{"compound": "SrIrPb", "space_group": "P4/nmm, no. 129", "system": "P = 4 GPa", "method": "r²SCAN", "volume [Å³/atom]": 25}
{"compound": "TiW2Mo4Al", "space_group": "R-3m, no. 166", "system": "R-3m chemical order, 50% hetero-pairs", "method": "EAM (force field)", "volume [Å³/atom]": 16}
{"compound": "Co2AgPd", "space_group": "P21/m, no. 11", "method": "EAM (force field)", "volume [Å³/atom]": 14}
{"compound": "K2VCl3F", "space_group": "Immm", "system": "spins alternating (110) planes", "method": "r²SCAN", "volume [Å³/atom]": 23}
{"compound": "V3NiO8", "space_group": "Cm, no. 8", "method": "r²SCAN", "volume [Å³/atom]": 11}
{"compound": "Be3Hg3SeTe5", "space_group": "P3m1", "system": "-1% uniaxial strain along [0001]", "method": "MS-B86bl", "volume [Å³/atom]": 28}
{"compound": "MnFe5Pd2", "space_group": "I4/mmm, no. 139", "method": "PET-OMat-S (machine-learned potential)", "volume [Å³/atom]": 13}
{"compound": "copper zinc tin sulphide", "space_group": "Aem2, no. 39", "observed": "Cu2ZnSnS4 (I-4): volume = 20.02 Å³/atom (293 K, diffraction)", "method": "PBEsol", "volume [Å³/atom]": 20}
{"compound": "Na2ScInCl6", "space_group": "R3, no. 146", "system": "R3 chemical order, 50% hetero-pairs", "method": "SevenNet-0 (machine-learned potential)", "volume [Å³/atom]": 27}
{"compound": "lead orthostannate", "space_group": "I4/mmm, no. 139", "system": "P = 3 GPa", "method": "HSE06", "volume [Å³/atom]": 15}
{"compound": "V2MoCrN4", "space_group": "P-6m2, no. 187", "method": "MACE-MPA-0 (machine-learned potential)", "volume [Å³/atom]": 9}
{"compound": "infinite-layer CaCoO2", "space_group": "P4/mmm, no. 123", "system": "P = 4 GPa", "method": "PBEsol", "volume [Å³/atom]": 11}